Computed values

With HSE06, we obtain for Sr2ScO3Cl (P4/nmm) a theoretical E$_{g}$^dir of 5.79 eV.
Calculations on Fe2(PO4)F3 (C2) with GGA-PBE yield an average volume per atom of 21 Å3/atom.
Calculations on AlSc$_{2}$ (I4/mcm) with r²SCAN yield an average volume per atom of 23 Å3/atom.
With r²SCAN, we obtain for Ir$_{5}$La (P6/mmm) a density of 17.11 g/cm^3, a ΔE vs. competing phases of 81 meV/atom, a cohesive energy E$_{c}$ of 6.90 eV/atom and a DOS at E$_{F}$ of 1.24 per eV per atom.
Calculations on HfSe$_{2}$O$_{6}$ (C2/m) with r2SCAN+rVV10 yield a density of 4.98 g/cm^3, a ΔE vs. competing phases of 26 meV/atom and a cohesive energy E$_{c}$ of 5.06 eV/atom.
Calculations on NbAgO$_{3}$ (P$\bar{6}$2m) with r²SCAN yield a density of 5.80 g/cm^3, a ΔE vs. competing phases of 28 meV/atom and a cohesive energy E$_{c}$ of 5.63 eV/atom. Experiment gives NbAgO3 (perovskite type) a density of 6.782 g/cm³ (X-ray cell volume).
Calculations on PSF$_{3}$ (P2$_{1}$/c) with r2SCAN+D4 yield a theoretical E$_{gap}$ of 5.3 eV.
With r2SCAN+rVV10, we obtain for AlZn$_{2}$LiTe$_{4}$ (I$\bar{4}$2m) a formation energy of -0.7 eV/atom.
Calculations on Mn$_{3}$K$_{2}$Br$_{8}$ (R$\bar{3}$m) with r2SCAN+U+rVV10 yield an average volume per atom of 31 Å3/atom.
With r²SCAN, we obtain for ordered InSb$_{0.5}$As$_{0.5}$ (P$\bar{4}$m2) a formation energy of -0.3 eV/atom.
Calculations on W$_{2}$V$_{2}$Ba$_{6}$O$_{17}$ (R3m) with r²SCAN yield a net spin moment of 0.0 μB/atom.
With r2SCAN+U, we obtain for FeMnO$_{3}$ (Cc) a density of 5.17 g/cm^3 and a ΔE vs. competing phases of 29 meV/atom. Experiment gives FeMnO3 (bixbyite, Ia-3) a density of 5.032 g/cm³ (X-ray).
With r2SCAN+rVV10, we obtain for Au$_{3}$CsS$_{2}$ (Cmcm) a density of 6.84 g/cm^3 and a cohesive energy E$_{c}$ of 3.53 eV/atom.
Calculations on Ba$_{2}$N (R$\bar{3}$m) with r2SCAN+rVV10 yield an average volume per atom of 35 Å3/atom. When it is measured, the volume is 35.03 Å³/atom (293 K, diffraction).
With r2SCAN+rVV10, we obtain for Bi$_{2}$ZnCa$_{2}$ (Pmc2$_{1}$) a formation energy of -0.8 eV/atom.
With r2SCANh, we obtain for ordered In$_{0.2}$Al$_{0.8}$P (C2) a theoretical E$_{gap}$ of 2.4 eV.
Calculations on BaCsAs$_{2}$P$_{5}$ (P2$_{1}$/m) with r2SCAN+rVV10 yield a formation energy of -0.6 eV/atom.
With r2SCAN+rVV10, we obtain for AuTlS (Pnma) a density of 9.50 g/cm^3, a ΔE vs. competing phases of 27 meV/atom and a cohesive energy E$_{c}$ of 3.36 eV/atom.
With PBEsol+DMFT at 600 K, we obtain for perovskite CrCaO$_{3}$ (double counting: following, kelvin: 600) a magnetic-ion contribution to the states at the poorer edge of that gap of 0.0 %.
With r²SCAN, we obtain for Ta$_{3}$Ti$_{2}$C$_{3}$N$_{2}$ (R3m) a density of 11.10 g/cm^3, a ΔE vs. competing phases of 57 meV/atom, a cohesive energy E$_{c}$ of 7.70 eV/atom and a DOS at E$_{F}$ of 0.36 per eV per atom.
Calculations on RbPbBr3 (Pnma) with r2SCAN+rVV10 yield an average volume per atom of 35 Å3/atom.
With PBE0, we obtain for CaHfO3 (R3c) a theoretical E$_{g}$^dir of 7.17 eV, a density of 6.79 g/cm^3 and a ΔE vs. competing phases of 13 meV/atom.
Calculations on NaLiBa2F6 (R-3) with r²SCAN yield a density of 5.02 g/cm^3 and a cohesive energy E$_{c}$ of 4.90 eV/atom.
With r²SCAN, we obtain for Co$_{8}$Y$_{3}$ (Im$\bar{3}$m) an average volume per atom of 15 Å3/atom.